Simulation summary

crystal; symmetry; theory; remark; mean atomic volume [Å³ per atom]; lab value
Ru2Ir3Zn; P4/mmm; DFT (PBEsol); -; 13.7; -
Zr5Ti3Au2Ag2; No. 44; DFT (PBEsol); -; 19.1; -
MgZn5STe2Se3; No. 6; SevenNet-l3i5+D3(BJ) (machine-learned potential); -; 24.5; -
ordered NaCl0.8Br0.2; No. 12; MACE-MPA-0 (machine-learned potential); -; 24.2; -
W2Ni3IrCo2; No. 6; r2SCAN meta-GGA; doubtful: the cells may be in different spin or electronic states, so their differences needn't come from the stated change; 12.0; -
CuAgO2; No. 98; DFT-LDA; -; 12.0; CuAgO2 (R-3m): volume = 12.39 Å³/atom (diffraction)
BaCu2Te2; No. 62; MACE-MPA-0 (machine-learned potential); -; 26.5; -
BaSbO3; No. 148; DFT (PBEsol); -; 15.1; -
La2NiSn4; No. 38; r2SCAN meta-GGA; -; 26.4; -
Hf3TaS2Te3Se3; No. 6; rVV10; -; 26.4; -
In2AlGa3N6; Pm; DFT (PBEsol); -; 12.4; -
CuIrS2; No. 12; r2SCAN meta-GGA; -; 16.7; -
Ruddlesden–Popper Cs2PbCl2I2; -; DFT (PBEsol); -; 42.5; -
Zr2CoNiBi2; P-4m2; r²SCAN+rVV10; -; 19.7; -
Rb2CdSnTe4; No. 121; HSE06 hybrid DFT; -; 37.8; -
TiPd3; No. 139; MACE-MPA-0 (machine-learned potential); -; 15.2; TiPd3 (Pm-3m): volume = 13.94 Å³/atom (diffraction)
Li3Ba3SbBi2; No. 189; HSE06 hybrid DFT; -; 33.2; -
PdPtNi3; Pm; DFT (PBEsol); -; 12.3; -
Sb2Te3Se2; No. 8; SevenNet-l3i5+D3(BJ) (machine-learned potential); doubtful: it relaxed to a cell whose proportions differ from the given one's by over 8%; 31.6; -
Pt2Cu5; C2/c; DFT (PBEsol); -; 12.5; -
NbCr6Sn3Ge3; No. 156; MACE-MPA-0 (machine-learned potential); -; 15.4; -
Y4ScAlO9; No. 14; MACE-MPA-0+D3(BJ) (machine-learned potential); -; 14.3; -
B4P3As; No. 156; PET-MAD-S 1.6+D3(BJ) (machine-learned potential); -; 12.0; -
Pb2Cd6Se4TeS3; Fmm2; PET-OMat-S (machine-learned potential); -; 31.7; -